At the PET-OMat-S (machine-learned potential) level, InAlGe (space group P63/mmc) (remark: doubtful: it relaxed to a cell whose proportions differ from the given one's by over 8%) shows an atomic volume of 23.7 Å³ per atom. According to SCAN, Ag5CuSn2 (space group Pmm2) has a mean density of states in a window of roughly ±0.2 eV centred on E$_{F}$ of 0.251 states/eV per atom. At the PBE+D3(BJ) level, TaWMo2Se8 (space group Pmm2) shows a lattice parameter along the a axis of 3.318 Å, a lattice parameter b of 12.62 Å, a lattice constant c of 5.754 Å, a volumetric mass density of 8.189 g/cm^3, an average nearest-neighbor distance ⟨d$_{NN}$⟩ of 2.541 Å and a d$_{min}$(Ta–first shell) of 2.565 Å. At the PBEsol level, InAsO4 (space group P3121) (+2.4% biaxial strain in the (0001) plane, other dimensions held) shows an energy difference ΔE with respect to the unstrained lattice of 0.719 meV/atom and a mean in-plane stress (negative in compression) of 0.890 GPa. At the PBE level, Ca$_{3}$W$_{2}$O$_{9}$ (space group #167) shows a theoretical band-gap energy of 3.25 eV. According to r²SCAN, B2 IrAl (space group #221) has a lattice parameter along the a axis of 2.994 Å, a volumetric mass density of 13.56 g/cm^3, an average nearest-neighbor distance ⟨d$_{NN}$⟩ of 2.593 Å, a d$_{min}$(Al–first shell) of 2.593 Å and a d$_{max}$ from Al to its first coordination shell of 2.593 Å. In the lab, IrAl (Pm-3m) shows a = 2.987 Å (B2, Ir-rich, nominal 49 at.% Al, powder metallurgy alloy, XRD) and a density of 13.709 g/cm³ (X-ray). According to PBE+U, Li$_{4}$Mn$_{3}$ZnO$_{8}$ (space group #12) has an atomic volume of 9.4 Å³ per atom. According to PBE+SOC, wurtzite AlN has a theoretical lowest direct bandgap of 4.033 eV. In experiments on it, the band gap is 6.2 eV (wurtzite, 300 K, direct). According to PET-OMat-S (machine-learned potential), Li$_{12}$ReMoN$_{8}$ (space group #115) has an atomic volume of 9.9 Å³ per atom. According to PBEsol, Y$_{2}$ScInN$_{4}$ (space group #99) has a directionally averaged hole effective mass (harmonic mean) of 0.365 m₀. At the PBEsol level, Sn$_{2}$GeSeTe$_{2}$ (space group #156) (-0.5% biaxial strain in the (0001) plane) shows an atomic volume of 27.8 Å³ per atom. According to PBEsol, a 2D slab of MnFeP$_{2}$Se$_{6}$ (remark: doubtful: the run may have ended in a false, metastable or unconverged electronic or spin state) has a net spin moment of 0.80 μB/atom. According to r²SCAN, cinnabar-type HgSe (space group #154) (on the lattice of HgS) has a theoretical lowest direct bandgap of 0.874 eV. In the lab, unstrained HgSe (F-43m) shows a band gap of 0.0 eV (zero-gap material). According to PBE, Nb3Cr2N5 (space group C2/m) has a lattice parameter along the a axis of 9.587 Å, a lattice parameter b of 4.311 Å, a lattice constant c of 6.816 Å, a volumetric mass density of 7.442 g/cm^3, an average nearest-neighbor distance ⟨d$_{NN}$⟩ of 2.102 Å and a lattice parameter β (conventional cell) of 134.2 °. According to PBEsol, CoFe$_{3}$B$_{4}$ (space group #6) (-2.4% biaxial strain in the (010) plane) has a mean density of states in a window of roughly ±0.2 eV centred on E$_{F}$ of 0.760 states/eV per atom, a near-E$_{F}$ spin polarization of -75.24 % and a largest local magnetic moment (spin contribution) of 1.096 μ_B. According to PBE, RhCoCuNi (space group C2) has an E$_{form}$ of 0.09 eV per atom. At the WC level, FeO (space group Fm-3m) (+1.6% biaxial strain in the (111) plane) shows a net spin moment of 2.00 μB/atom. According to GW (G₀W₀@PBE), K2NiF4-type Ba$_{2}$PbO$_{4}$ has a theoretical band-gap energy of 1.89 eV. Experimentally, it has a band gap of 1.7 eV (tetragonal, powder). At the PET-OMat-S (machine-learned potential) level, Cu$_{5}$NiSn$_{2}$ (space group #38) shows an atomic volume of 14.1 Å³ per atom. At the PBEsol level, Pb2ZrRuO6 (space group R3m) (at 8 GPa) shows a mean density of states in a window of roughly ±0.2 eV centred on E$_{F}$ of 0.309 states/eV per atom, a near-E$_{F}$ spin polarization of -65.90 %, a largest local magnetic moment (spin contribution) of 1.003 μ_B and an enthalpy difference with respect to the Fm$\bar{3}$m structure of -0.08 meV/atom. According to PBE, MgAgP (space group #62) (-1.5% biaxial strain in the (001) plane) has a d$_{max}$ from P to its first coordination shell of 2.950 Å and a perpendicular strain ε$_{⊥}$ along the (001) normal of 1.490 %. According to r²SCAN, Sn2CGe (space group Pmm2) (at 3 GPa) has a mean density of states in a window of roughly ±0.2 eV centred on E$_{F}$ of 0.255 states/eV per atom and an average v$_{F}$ of 8.481 10⁵ m/s. According to WC+SOC, a sheet of SnSSe has a theoretical band-gap energy of 0.80 eV. According to HSE06@PBE, Li$_{4}$SrSe$_{2}$Br$_{2}$ (space group #123) has a theoretical band-gap energy of 3.70 eV.